TiGeO$_4$ (space group P$\bar{4}$2$_1$m, #113) | DFT-PBE | volume per atom 10.3 Å³/atom
CaHfAs2 (space group R-3m), -0.5% biaxial strain in the (0001) plane | DFT-PBEsol | volume per atom 21.9 Å³/atom
tetragonal BaO2 (space group I4/mmm) | PBE+D3 | volume per atom 16.8 Å³/atom; vs lab value: volume 16.33 Å³/atom (diffraction)
Bi$_2$Sr$_4$PN (space group Amm2, #38) | DFT-PBE | volume per atom 31.4 Å³/atom
Cs$_2$MnSnTe$_4$ (cesium manganese tin telluride) (space group Fddd, #70) | DFT-PBE | volume per atom 44.2 Å³/atom; vs lab value: volume 41.67 Å³/atom (diffraction)
Mg3HgSe2Te2 (space group Pmmm) | DFT-PBEsol | volume per atom 23.9 Å³/atom
Rb$_2$PtH$_6$ (rubidium platinum hydride) (space group Fm$\bar{3}$m, #225) | MACE-MPA-0 (machine-learned potential) | volume per atom 17.0 Å³/atom
B1 indium(III) nitride | PET-OMAD-S (machine-learned potential) | volume per atom 12.6 Å³/atom; vs lab value: InN (P63mc): volume 15.39 Å³/atom (diffraction)